Simulation summary

According to DFT (PBEsol), O5TiW (I4mm) has a unit cell dimension a of 5.121 Å, a cell parameter along the c axis of 9.226 Å, a theoretical density of 4.278 g/cm^3 and an average nearest-neighbor distance of 1.843 Å.
At the GW (G0W0@PBEsol) level, ordered In0.75Al0.25P (P-43m) (-2.4% (001) biaxial strain) shows a computed energy band gap of 1.81 eV. In experiments on In0.75Al0.25P (alloy, P63mc), the band gap is 2.05 eV (nanostructure, 300 K, cathodoluminescence).
According to SCAN, a sheet of Bi2Te3 (+1% biaxial strain in its plane) has a conduction band minimum below the vacuum level of 4.64 eV.
At the DFT-LDA level, AgGaSSe (I2_12_12_1) shows a cell volume per atom of 22.0 Å³/atom.
According to HSE06 hybrid DFT, FeSi (Fm-3m) (remark: not the ground state) has a magnetic moment per atom of 1.47 Bohr magnetons per atom. Measurements on FeSi (phase not stated) find a saturation moment per atom of 0.1 μB (5 K, disordered alloy, per Fe atom, magnetisation measurements).
At the DFT-LDA level, NbMoCSi (Pmm2) shows an enthalpy of formation of -0.14 eV atom⁻¹.
At the PBE+U level, ClCu2F (P4/mmm) (pressurized to 2 GPa) shows a cell volume per atom of 13.9 Å³/atom.
According to PET-OMat-S (machine-learned potential), PtSi4Ti2Zr (Pm) has a cell volume per atom of 15.8 Å³/atom.
At the DFT (PBEsol) level, SnZnO2 (Cm) (at 12 GPa) shows a relative enthalpy ΔH vs. the R-3m polymorph of -155.0 meV per atom.
At the r2SCAN meta-GGA level, wurtzite SeZn (P6_3mc) shows a direction-averaged hole mass mh (harmonic mean) of 0.331 m_e and a melting temperature of 1615 K. In the lab, it shows a melting point of 1515 °C (hexagonal). In the lab, SeZn (phase not stated) shows a hole mass of 0.6 m_e (300 K, zincblende and wurtzite not distinguished).
At the PET-MAD-S 1.6 (machine-learned potential) level, BrCsF2In (Imm2) (remark: without LO-TO splitting) shows a highest Γ-point phonon frequency of 430 1/cm.
At the PET-OMat-S (machine-learned potential) level, C2InV (R3m) shows a cell volume per atom of 14.1 Å³/atom.
According to DFT (PBEsol), B2Fe3Ni (Fmm2) ([001] axis strained uniaxially by -1%) has a longest Fe–X distance (X = first-shell neighbor) of 2.663 Å and an average strain perpendicular to the loading direction of 0.326 %.
At the DFT-LDA level, MoOS (F-43m) (strained +5.4% in shear between [001] and [110]) shows a maximum local spin moment of 1.611 Bohr magnetons.
At the DFT (PBEsol) level, PbZnS2 (R-3m) shows a cell volume per atom of 20.4 Å³/atom.
At the r2SCAN meta-GGA level, hexagonal O3W (P6/mmm) shows a shear modulus (VRH average) of 122.9 GPa, a Young's modulus (Voigt–Reuss–Hill average) of 304.4 GPa, a ΔE (vs. P4/ncc phase) of 42.08 meV per atom, a Poisson's ratio (Voigt–Reuss–Hill average) of 0.239 and a speed of sound (longitudinal, polycrystalline) of 7.452 km s⁻¹.
According to DFT (PBEsol), Hg2SeTe (R3m) (remark: doubtful) has an elastic-constant Debye temperature TD of 131.8 K.
At the SevenNet-l3i5 (machine-learned potential) level, AlHgInO2Se2 (C2) (remark: without LO-TO splitting) shows a highest Γ-point phonon frequency of 735 1/cm.
At the rSCAN level, Ag3Pd3Sn2 (Pmm2) shows a cell volume per atom of 17.2 Å³/atom.
At the DFT (PBEsol) level, InScO3 (C2/m) shows a lowest optical-branch frequency at the BZ center (negative for an imaginary mode) of 55.42 1/cm, a mean clamped-ion dielectric constant of 4.620 and a directionally averaged long-wavelength refractive index of 2.149.
At the DFT-LDA level, FeLiO4Sb (Pnma) (remark: not the ground state; doubtful: it includes the strain energy of another functional's geometry) shows an enthalpy of formation of -1.50 eV atom⁻¹.
According to PBE+D3(BJ), MoSTe (R3m) (+2.4% (0001) biaxial strain) has a cell volume per atom of 21.1 Å³/atom.
According to MACE-MPA-0 (machine-learned potential), Bi2SiZn (P4/mmm) has a lowest optical-branch frequency at the BZ center (negative for an imaginary mode) of 27.84 1/cm.
According to PET-MAD-S 1.6 (machine-learned potential), Al3Sc2Zr2 (P6/mmm) has a lowest optical-branch frequency at the BZ center (negative for an imaginary mode) of 129.4 1/cm.